## Ca2AgGa in P4/mmm
HSE06 results
electronic density of states near the Fermi level (within about 0.2 eV): 0.499 states/eV per atom

## Cs2TeI6 in Fm-3m
r²SCAN+D3(BJ)-ATM results
remark: without LO-TO splitting
highest-frequency Γ mode without LO–TO splitting: 158 cm^-1

## ordered Cs1.5Rb0.5NaP in P3m1
r2SCAN results
calculated band gap Eg: 0.7 eV

## C15 TaCr2
HSE06 results
average volume per atom: 13 Å^3/atom
expt.: TaCr2 (P63/mmc): volume 14.11 Å³/atom (diffraction)

## rock-salt MgS in Fm-3m
r²SCAN+D4 results
average volume per atom: 17 Å^3/atom
expt.: volume 17.61 Å³/atom (diffraction)

## GaBNAs in Amm2
r²SCAN+rVV10 results
calculated smallest valence-to-conduction band gap at the same k-point: 1.920 eV

## K2Al2Se3Te in C2
DD-r²SCANH results
calculated smallest valence-to-conduction band gap at the same k-point: 4.370 eV

## monoclinic Cu2GeS3
HSE06 results
calculated band gap Eg: 1.2 eV
expt.: band gap 1.59 eV (exciton photoluminescence)

## Mg2Ta2Ti in I4/mmm
MACE-MPA-0 (machine-learned potential) results
C11: 171.6 GPa
C12: 29.00 GPa
C13: 57.15 GPa
C33: 111.9 GPa
C44: 46.80 GPa

## Au2Sb in Fm-3m
LAK results
electronic density of states near the Fermi level (within about 0.2 eV): 0.349 states/eV per atom
Fermi-surface average of vF: 8.388 10⁵ m/s

## TaInSeCl4 in C2
r2SCAN results
remark: without LO-TO splitting
highest-frequency Γ mode without LO–TO splitting: 357 cm^-1

## PtNiCuAl3 in P4mm
r2SCAN results
lattice parameter along the a axis: 2.980 Å
lattice parameter c: 8.805 Å
volumetric mass density: 8.457 g cm⁻³
average nearest-neighbour interatomic distance: 2.545 Å

## LiHfPdIn in F-43m
PBEsol+DMFT results
largest local d moment surviving at long times in the paramagnet: 0.000 Bohr magnetons
instantaneous d-shell moment (maximum over sites): 0.811 Bohr magnetons

## Cd2Zn2S3Se in R3m
PBEsol results
remark: doubtful
ε(0): 10

## ordered Sn0.125Ge0.75Si0.125 in I-4, biaxially strained by +3% in the (001) plane, cell otherwise fixed
GFN1-xTB (tight binding) results
remark: without LO-TO splitting
highest-frequency Γ mode without LO–TO splitting: 263 cm^-1

## ordered EuMgSi0.5Ge0.5 in Pmc21
TASK results
total magnetic moment per atom: 2.3 μ_B/atom

## YHf2Ir2 in Fmmm
rMS-RPBEl results
average volume per atom: 21 Å^3/atom

## Co4P4SeS3 in R3
HSE06 results
remark: doubtful: it includes the strain energy of another functional's geometry
formation energy referenced to the P213 phases of CoPS and CoPSe: 11.31 meV per atom

## ordered Ge0.125Si0.875C in F-43m
PET-OMAD-S (machine-learned potential) results
remark: without LO-TO splitting
highest-frequency Γ mode without LO–TO splitting: 821 cm^-1

## CsKTe in R-3m
HISS results
calculated smallest valence-to-conduction band gap at the same k-point: 3.080 eV

## Ta2WB2 in P4/mbm
BEEF-vdW results
electronic density of states near the Fermi level (within about 0.2 eV): 0.224 states/eV per atom

## Co3Si in P63/mmc, +1.2% uniaxial strain parallel to [0001]
HSE06 results
calculated band gap Eg: 0.0 eV
expt.: unstrained Co3Si (phase not stated): band gap 0 eV (metallic, no gap)

## AgCuHgGeTe4 in I-4
HSEsol results
calculated band gap Eg: 0.3 eV

## ilmenite-type ZnGeO3 in R-3, -1.2% biaxial strain in the (0001) plane
r2SCAN results
total energy per atom referenced to zero strain: 4.279 meV per atom
mean in-plane normal stress in the tension-positive convention: -5.865 GPa